When ordered In<sub>0.5</sub>Ga<sub>0.5</sub>Se<sub>0.25</sub>Te<sub>0.75</sub> [Fmm2] (biaxially strained by -1.5% in the (001) plane) is calculated with LDA, the theoretical band gap is 0.00 eV. We ran bond-order (force field) on zinc-blende CdTe [F-43m] (-1% biaxial strain in the (111) plane) and found that its mean atomic volume is 33.7 Å^3/atom. Measurements on unstrained CdTe (F-43m) find a volume of 34.01 Å³/atom (diffraction). We ran GGA-PBEsol on Sc<sub>3</sub>BSn [Pm-3m] (uniaxially strained by -1% along [111]) and found that its unit-cell parameter a is 4.591 angstrom, its crystallographic density D<sub>x</sub> is 4.536 g/cm^3, its mean nearest-neighbour (NN) spacing is 2.483 angstrom, its shortest center-to-vertex distance in the B coordination polyhedron is 2.296 angstrom, its distance from B to its farthest first-shell neighbor is 2.296 angstrom and its average strain perpendicular to the loading direction is 0.216 %. In experiments on unstrained Sc3BSn (Pm-3m), a = 4.571 Å (diffraction). When Pd2NiSi6 [I4/mmm] is calculated with GGA-PBEsol (remark: without LO-TO splitting), the highest phonon wavenumber at q = 0 (without LO–TO splitting) is 355 cm-1. We ran GGA-PBE on Pb<sub>3</sub>IrLa [I4mm] and found that its ρλ along the c-axis is 30.21 10⁻¹⁶ Ω m². When ZnGeCSe [I2<sub>1</sub>2<sub>1</sub>2<sub>1</sub>] is calculated with GGA-PBEsol, the mean atomic volume is 16.6 Å^3/atom. We ran PET-MAD-S 1.6 (machine-learned potential) on SrCuSb [P63/mmc] (+1% uniaxial strain along [0001]) and found that its mean atomic volume is 26.2 Å^3/atom. We ran GGA-PBEsol on TaW2 [Fmmm] (-2% uniaxial strain along [100]) and found that its DOS within ~0.2 eV of E<sub>F</sub> is 0.433 states/eV per atom, its average electron speed at the Fermi level is 8.079 10⁵ m/s, its E<sub>strain</sub> is 7.613 meV atom⁻¹ and its uniaxial normal stress (compression negative) is -7.558 GPa.